When Al3PAsSb in No. 8 is calculated with GW (G0W0@PBE), the calculated band gap is 1.62 eV.
We ran revTPSS on ordered Sn0.25Si0.75O2 in No. 12 and found that its calculated band gap is 3.43 eV.
In the lab, MgZn2O3 (alloy, P63mc) shows a band gap of 3.99 eV (film, optical transmission). We ran HSE06@PBE on MgZn2O3 in P3m1 and found that its calculated band gap is 2.91 eV.
We ran HSE06 on Cu4CdZnSn2S8 in No. 111 and found that its calculated band gap is 1.14 eV.
When LiVF3 in R-3 (+0.5% biaxial strain in the (0001) plane) is calculated with WC, the calculated band gap is 2.07 eV.
As measured, unstrained SnS (orthorhombic, Pnma) has a band gap of 1.08 eV (single crystal, 300 K, indirect, optical absorption). We ran LDA on beta-SnS in No. 63 (+1.6% uniaxial strain along [001], other dimensions held) (remark: doubtful) and found that its calculated band gap is 0.47 eV.
When Sc3AlN4 in R-3m is calculated with LAK, the calculated band gap is 0.87 eV.
When MoZrV2Si4 in Pmm2 is calculated with PBE, the calculated band gap is 0.00 eV.
When HfZrTi2O8 in No. 6 is calculated with HSEsol, the calculated band gap is 4.81 eV.
We ran AM05 on HfTa3C4 in No. 221 (on the lattice of Ta3NbC4) and found that its calculated band gap is 0.00 eV.
When Au2ZnGeS4 in No. 121 (at 6 GPa) is calculated with PBEsol, the calculated band gap is 0.00 eV.
We ran PBEsol on a nanosheet of ordered Hf0.5Zr0.5S2 (+3% biaxial strain in its plane) and found that its calculated band gap is 1.46 eV.
When Sr2TiNbO6 in No. 123 (+2.4% biaxial strain in the (110) plane) is calculated with WC, the calculated band gap is 0.00 eV.
We ran PBE+U on Mg2CrSeO8 in No. 38 (on the lattice of Mg2CrMoO8) and found that its calculated band gap is 2.48 eV.
Experiment gives GeTe (amorphous) an optical gap of 0.7 eV (amorphous). We ran PBE on cubic GeTe in No. 225 and found that its calculated band gap is 0.34 eV.
When CrMoN2 in No. 164 (-1.5% biaxial strain in the (11-20) plane) is calculated with PBE (remark: doubtful), the calculated band gap is 0.00 eV.
We ran PBEsol on SnHf3O8 in P3m1 (-1% biaxial strain in the (10-10) plane) and found that its calculated band gap is 3.90 eV.
When Bi2Sb2STe5 in No. 6 is calculated with HSE06@PBE, the calculated band gap is 0.54 eV.
When Sc2GeSiO7 in Cm (-1.6% biaxial strain in the (001) plane) is calculated with r²SCAN+rVV10, the calculated band gap is 5.16 eV.
As measured, unstrained CoSe2 (pyrite, Pa-3) has a band gap of 0 eV (a metal, no gap). When CoSe2 in No. 205 (on the lattice of CoTe2) is calculated with LDA, the calculated band gap is 0.00 eV.
When Ag6SiWO8 in No. 146 is calculated with mBJ, the calculated band gap is 1.75 eV.
We ran rev-vdW-DF2 on PtPdSe4 in No. 14 (-2% uniaxial strain along [001]) and found that its calculated band gap is 0.28 eV.
We ran PBE on ordered Ge0.5Si0.5O2 in No. 173 (-3% biaxial strain in the (0001) plane, other dimensions held) and found that its calculated band gap is 4.31 eV.
We ran HSE03 on BiSbTe3 in No. 160 (+4.5% shear strain between [11-20] and [1-100]) (remark: doubtful: the gap is so narrow that the bands may be crossed or inverted) and found that its calculated band gap is 0.08 eV.
We ran r2SCAN on Ba2SbI in P4/mmm (+2.4% biaxial strain in the (001) plane) and found that its calculated band gap is 0.00 eV.
When Li3As in No. 225 is calculated with HSE06@PBE, the calculated band gap is 1.77 eV.
We ran GFN1-xTB (tight binding) on PbSi5N8 in No. 166 and found that its calculated band gap is 1.76 eV.
We ran LAK on RuNi6Al in No. 123 (+1.6% uniaxial strain along [110]) and found that its calculated band gap is 0.00 eV.
When CaO (Fm-3m) is measured, the band gap is 7.0 eV. We ran HSE06@PBE on rock-salt CaO in Fm-3m and found that its calculated band gap is 5.63 eV.
We ran PBEsol on ordered Ga0.75Al0.25Sb in No. 160 (+3.38% shear strain between [0001] and [1-100]) and found that its calculated band gap is 0.19 eV.
We ran r2SCAN on B2NP in No. 156 and found that its calculated band gap is 0.67 eV.
When TlAlPAs in No. 25 (at 1 GPa) is calculated with PBE (remark: doubtful: the gap is so narrow that the bands may be crossed or inverted), the calculated band gap is 0.07 eV.